DFT results

Ti$_{3}$MoW$_{2}$Se$_{12}$ (space group P$\bar{6}$2m) by PBE+D3(BJ) → density 7.038 g/cm³, mean distance to the nearest neighbour 2.542 Å, lattice constant a 5.810 Å, lattice constant c 12.55 Å, mean distance from Mo to its 6 nearest neighbours 2.548 Å, mean distance from W to its 6 nearest neighbours 2.546 Å
Pb$_{2}$SeS (space group P4/mmm) by PBE → bulk modulus 49 GPa
Pb$_{5}$S$_{4}$Te (space group I4/m) by PBEsol → formation energy -0.5 eV per atom
Hf$_{2}$RuNi (space group Fm$\bar{3}$m), (110) facet, 6.8 Å thick film by SevenNet-l3i5 (machine-learned potential) → surface energy 1.2 J/m²
orthorhombic cesium lead tribromide, (010) facet, 4.5 Å thick film by PBEsol → calculated smallest direct gap 3.811 eV
In3P2Sb (space group I-4m2) by HSE06 → calculated widest gap near the Fermi level 0.777 eV, calculated gap between filled and empty levels 0.777 eV
2H-SnS2 (space group P-3m1), sheet, 2 layers by LDA → ionization potential 6.9 eV [experiment: SnS2 (P-3m1): ionisation energy 6.44 eV (single crystal, 300 K, slight surface contamination, possible band bending, XPS)]
titanium monoxide (TiO) (space group P6$_{3}$/mmc) by PBEsol → lattice constant a 2.747 Å, lattice constant c 5.722 Å
MnBi$_{2}$S$_{2}$Te$_{2}$ (space group R3m) by rev-vdW-DF2 → largest spin moment on one atom 4.210 μB
CdCl2-type cobalt dichloride (space group R$\bar{3}$m) by HSE03 → largest spin moment on one atom 2.686 μB [experiment: ordered moment 3.1 μB (rhombohedral, for Co, neutron diffraction)]
zinc-blende GaP (space group F-43m), (110) surface, 11.5 Å film by RPBE (remark: doubtful: it includes the strain energy of another functional's geometry) → surface energy 0.7 J/m² [experiment: surface energy 1.9 J/m² (zinc-blende, (110) face)]
SrCaTi$_{2}$O$_{6}$ (space group I$\bar{4}$2m) by MACE-MPA-0+D3(BJ) (machine-learned potential) → formation energy -3.4 eV per atom
GaAlP$_{2}$ (space group Pmc2$_{1}$), (010) facet, 13.3 Å thick film by PBEsol → electron affinity 3.9 eV
ScAlN$_{2}$ (space group P4/mmm), (110) facet, 12.8 Å thick film by PET-OMAD-S+D3(BJ) (machine-learned potential) → surface energy 1.8 J/m²
CdZn3O4 (space group Cm), In substituting for Zn (site 5 of 6), 1 in 12 by PBE+D4+U → calculated widest gap near the Fermi level 0.603 eV, calculated gap between filled and empty levels 0.000 eV [experiment: CdZn3O4 (alloy, P63mc): band gap 2.46 eV (film, near-band-edge luminescence)]
WC-type MoN (space group P-6m2), (11-20) surface, 8.5 Å film by PBE → work function 4.3 eV [experiment: MoN (phase not stated): work function 5.33 eV (capacitor top electrode material)]
ScLiSn (space group F$\bar{4}$3m), neutral scandium-on-tin antisite defect (Sc$_{Sn}$), relative to the pure elements, supercell of 24 atoms by PET-OMat-S (machine-learned potential) → formation energy 4.1 eV
Pt$_{4}$GeSi$_{3}$ (space group Pm) by revTPSS (remark: doubtful: it includes the strain energy of another functional's geometry) → formation energy -0.6 eV per atom
cubic perovskite rubidium magnesium fluoride (space group Pm$\bar{3}$m), neutral missing magnesium atom (v$_{Mg}$), relative to the pure elements, supercell of 40 atoms by r2SCAN → formation energy 13.8 eV
PbBrI (space group R3m), 2D sheet, 1L nanosheet by rev-vdW-DF2 → mean distance to the nearest neighbour 3.127 Å, height between the outermost atoms 3.613 Å, lattice constant a 4.479 Å
GaAlAsSb (space group P3m1), (11-20) surface, 4.2 Å film by HSE06@PBE → ionization potential 5.7 eV
CdZnSe$_{2}$ (space group P3m1), (11$\bar{2}$0) facet, 6.3 Å thick film by PBE → surface energy 0.2 J/m²
In$_{2}$Ga$_{2}$AlSb$_{5}$ (space group Cm) by PBE → calculated gap between filled and empty levels 0.000 eV
Ti2AlN (space group P63/mmc), Ga substituting for Al, 12.5% Ga by LDA → density of states within about 0.4 eV of the Fermi level 0.446 states/eV per atom